DFT results

[r²SCAN] Mg3GaN3 (P6_3/mmc): elastic constant C13 = 52.93 GPa, elastic constant C33 = 241.8 GPa, elastic constant C44 = 17.13 GPa, Poisson's ratio (Hill average) = 0.362, longitudinal speed of sound in a polycrystal = 6.701 km/s, transverse speed of sound in a polycrystal = 3.115 km/s
[HSE03] InScAl2N4 (P3m1): theoretical smallest direct gap = 2.469 eV
[HSE] GeC (P6_3/mmc), under uniaxial strain of -2.4% in the [0001] direction: theoretical band gap = 0.87 eV
[DFT-LDA] GeAs4STe6 (P-3m1), under biaxial strain of +1% in the (0001) plane: theoretical band gap = 0.25 eV
[GGA-PBEsol] FeO (P6_3/mmc), spiral magnetic structure, 120° turn angle (remark: doubtful): energy relative to the parallel start = 95.48 meV per Fe atom
[WC] Ca2CrSbO6 (C2/m), spiral magnetic structure, 120° turn angle: theoretical band gap = 0.79 eV
[PET-MAD-S 1.6+D3(BJ) (machine-learned potential)] CO2 (P4_2/mnm), under 1.5 GPa: lowest optical phonon at the zone centre (negative if imaginary) = 120.5 cm⁻¹
[HSE] monoclinic In2Ge2O7, [001], [010] shear strain component = +3%: theoretical smallest direct gap = 3.884 eV, hole mass (harmonic mean over directions) = 1.386 m_e, energy relative to the unstrained cell = 2.586 meV/atom, shear stress = 2.126 GPa; vs observed: unstrained In2Ge2O7 (C2/m): band gap = 4.43 eV
[WC] Ge2TeS3 (C2), under uniaxial strain of +0.5% in the [010] direction: mean electron effective mass = 0.86 m_e
[MACE-MPA-0+D3(BJ) (machine-learned potential)] BeHg3SeTe3 (Amm2) (remark: without LO-TO splitting): highest zone-center phonon frequency = 452 cm-1
[r²SCAN] Ni2AuSn (F-43m): density of states within about 0.2 eV of the Fermi level = 0.583 states/eV per atom, mean Fermi velocity = 6.178 10⁵ m/s
[r²SCAN] Y2FeC (Immm), ↑↓↑↓ spin stacking of (110) planes: net magnetic moment = 0.00 μB/atom
[AM05] Ga2Al2Te5Se (P1): theoretical band gap = 0.81 eV
[r²SCAN] KNi2S2 (I4/mmm): density = 4.107 g/cm³, mean distance to the nearest neighbour = 2.449 Å, lattice constant a = 3.793 Å, lattice constant c = 12.40 Å, mean distance from the Ni site to its 4 nearest neighbours = 2.237 Å; vs observed: a = 3.792, c = 12.819 Å (300 K, synchrotron X-ray powder diffraction)
[r²SCAN] SrTi2HfO6 (P4/mmm), under 6 GPa: lattice constant a = 3.841 Å, lattice constant c = 7.584 Å, density = 6.796 g/cm³, mean distance to the nearest neighbour = 2.045 Å, shortest distance from Sr to its first shell of neighbours = 2.716 Å, longest distance from Sr to its first shell of neighbours = 2.874 Å
[r²SCAN] K2Cu2CrTe4 (C2/m): net magnetic moment = 0.32 μB/atom
[r²SCAN] HfZr2NiSi4 (Pm): volume = 16.6 Å³/atom
[TASK] YAlO2S (P4mm), under biaxial strain of -3.6% in the (001) plane: median energy of the optical transitions = 9.856 eV
[r²SCAN+D3(BJ)] VWS3Se (P3m1), under 2 GPa: net magnetic moment = 0.15 μB/atom
[r²SCAN] Ni3Pd3Sn2 (P21/m), +1.5% shear strain between [001] and [010]: mean distance to the nearest neighbour = 2.602 Å, shortest distance from Sn to its first shell of neighbours = 2.550 Å, longest distance from Sn to its first shell of neighbours = 3.248 Å
[HSE] BaSrCd2 (R3m): density of states within about 0.2 eV of the Fermi level = 0.721 states/eV per atom, mean Fermi velocity = 4.126 10⁵ m/s
[GGA-PBEsol] YSc2AlC (P4/mmm) (remark: without LO-TO splitting): highest zone-center phonon frequency = 450 cm-1
[rev-vdW-DF2] W2TiMoS8 (P3m1): theoretical band gap = 0.00 eV
[HSEsol] MgGa6Al (P4/mmm), under 10 GPa: volume = 15.4 Å³/atom